DFT results

crystal & symmetry & case & method & V/N [Å³ per atom] & measured \\
\hline
LiAu2SbS4 & I-4 & - & LDA & 21.9 & - \\
SiGe & P-6m2 & - & GGA-PBEsol & 21.2 & - \\
Li2InO2F & #164 & - & GGA-PBEsol & 10.2 & - \\
NbCo4Ga & F-43m & - & HSE06 & 11.7 & - \\
bismuth niobate (BiNbO4) & #36 & - & GGA-PBEsol & 13.7 & BiNbO4 (P-1): volume 13.55 Å³/atom (diffraction) \\
Zn2La2CuAgP4 & Cm & - & r²SCAN & 20.2 & - \\
Na2AlGaS4 & #82 & - & AM05 & 22.9 & - \\
RbZnP & P-6m2 & - & GGA-PBEsol & 25.3 & - \\
GeSiC & #44 & uniaxially strained by -3% along [100] & r²SCAN & 14.0 & - \\
CoPt2NiSi2 & #160 & +1.5% isotropic strain within the (0001) plane & r2SCAN+rVV10 & 13.6 & - \\
CrB-type manganese monoboride & - & - & LDA & 7.8 & MnB (Pnma): volume 8.58 Å³/atom (diffraction) \\
TiPd2 & I4/mmm & - & GGA-PBEsol & 14.9 & - \\